Benchmark for C10H6S2 (P-1)

### Volume
| source | value | notes |
|---|---|---|
| HSE06+D3 | 11.65 Å³/atom | calculated |
| rVV10 | 11.11 Å³/atom | calculated |
| PET-OMat-S+D3(BJ) (machine-learned potential) | 11.36 Å³/atom | calculated |
| r2SCAN+D3(BJ) | 11.1 Å³/atom | calculated |
| PET-OMAD-S+D3(BJ) (machine-learned potential) | 10.51 Å³/atom | calculated |
| r2SCAN+D3(BJ)-ATM | 11.25 Å³/atom | calculated |
| experiment | 11.80 Å³/atom | 298 K, diffraction |